First-principles data

We ran the study of a defect (r2SCAN, against HSE06's band edges, with one trapped carrier's self-interaction removed) on Sc on Zr's site in Zr2ON2 in C2/m and found that its defect formation enthalpy at mid-gap E_F under the growth conditions most favourable to the defect is 1.20 eV, its defect-related photoluminescence (PL) peak energy is 2.09 eV and its defect capture barrier E_b (classical) is 2.01 eV.

When In2RhLi in Fm-3m is calculated with r2SCAN+rVV10, the formation energy from the elements is -0.50 eV per atom.

We ran r2SCAN on LiSc2Os in Fm-3m and found that its crystallographic density D_x is 6.91 g/cm^3, its cohesion energy is 4.76 eV per atom and its N(E_F) is 0.716 per eV per atom.

We ran an independent-particle absorption spectrum (r2SCAN, shifted to HSE06's gap) on beta-trilithium phosphate (gap: HSE06, wavelength: 589, thickness: 500) and found that its Abbe number V_d is 86.7.

We ran r2SCAN on the (112) surface of ThMg2Sn2 in P4/mmm and found that its E_surf is 0.77 J m⁻².

We ran evGW0 from r2SCAN on ordered Cd0.25Zn0.75Se in P-43m and found that its E_g^dir (evGW₀) is 2.52 eV. Measurements on Cd0.25Zn0.75Se (alloy, F-43m) find a band gap of 2.46 eV (film, 15 K, photoluminescence).

When AuSr2O2I in R-3m is calculated with r2SCAN+rVV10, the crystallographic density D_x is 6.02 g/cm^3, the E_hull (compound itself excluded from the hull) is 37 meV/atom and the cohesion energy is 4.57 eV per atom.

We ran HSE06 on CuLu8Na7S16 in Cm and found that its formation energy from the elements is -1.94 eV per atom.

We ran r2SCAN on AuSc2(102) surface in Pnma and found that its E_surf is 1.49 J m⁻².

We ran r2SCAN on Ga27As26S in F-43m and found that its volume per atom is 22.8 Å³/atom.

We ran r2SCAN+rVV10 on D022-ScAl3 in I4/mmm and found that its formation energy from the elements is -0.38 eV per atom. When ScAl3 (L12 ordered cubic, Pm-3m) is measured, the formation enthalpy is -174 kJ/mol, or -0.451 eV/atom (300 K).

When InGa15N16 in P3m1 is calculated with r2SCANh, the magnetization M is 0.00 μ_B/atom.